Computed values

DFT-HSE06 predicts that CdAlGe3Si3AsS (R3m) has a calculated min. direct gap of 1.22 eV.

DFT-HSE06 gives GeSi9C10 (P3m1) a calculated min. direct gap of 3.73 eV, a crystal density of 3.54 g cm⁻³ and a decomposition energy (negative if stable) of 46 meV atom⁻¹.

DFT-HSE06 predicts that BiAsSe3 (Pnma) has a calculated min. direct gap of 1.07 eV and a calculated SOC-corrected band gap of 0.94 eV.

DFT-HSE06 gives ScAsSe2S (Pnma) a calculated min. direct gap of 1.91 eV.

DFT-HSE06 predicts that MgTe9 (C2) has a calculated min. direct gap of 0.95 eV.

DFT-HSE06 predicts that Pb3Bi2Te6 (Cmcm) has a calculated min. direct gap of 0.87 eV.

DFT-HSE06 gives TlTmS2 (R-3m) (remark: 4f levels left out) a calculated min. direct gap of 3.28 eV and a calculated SOC-corrected band gap of 1.74 eV.

DFT-HSE06 gives Na3Au5S4 (Ccce) a calculated min. direct gap of 2.98 eV.

DFT-HSE06 gives BZT (barium zinc tantalum oxide) a calculated min. direct gap of 5.17 eV.

DFT-HSE06 predicts that GeS (germanium(II) sulfide) (Cmcm) has a calculated min. direct gap of 0.71 eV and a calculated SOC-corrected band gap of 0.60 eV. As measured, GeS (Pnma) has a smallest direct gap of 1.6 eV (single crystal, room-temperature absorption) and a band gap of 1.59 eV (single crystal, room-temperature absorption).

DFT-HSE06 predicts that MgO2 (magnesium dioxide) (Pnnm) has a calculated min. direct gap of 5.77 eV. Experiment gives MgO2 (Pa-3) an optical gap of 4.41 eV (nanostructure, UV-Vis absorption).

DFT-r2SCAN predicts that PbSc2S4 (Pnma) has a calculated min. direct gap of 2.04 eV.

DFT-HSE06 gives LiLu2AgMg8S12 (Pm) a calculated min. direct gap of 3.02 eV.

DFT-HSE06 gives TaVO5 (Pnma) a calculated min. direct gap of 3.56 eV.

r2SCAN+U gives TlCu3O2 (P-3m1) a calculated min. direct gap of 1.43 eV.

r2SCANh predicts that Cs2RbHf3Ge3SbO16 (Cm) has a calculated min. direct gap of 5.21 eV, a crystal density of 4.53 g cm⁻³ and a decomposition energy (negative if stable) of 22 meV atom⁻¹.